* Ca2HfNbN4 in P2/m: r²SCAN average volume per atom 12.5 A^3/atom
* HfPt in P21/m: HSE06 average volume per atom 18.6 A^3/atom; vs lab value: HfPt (Pm-3m): volume 16.85 Å³/atom (diffraction)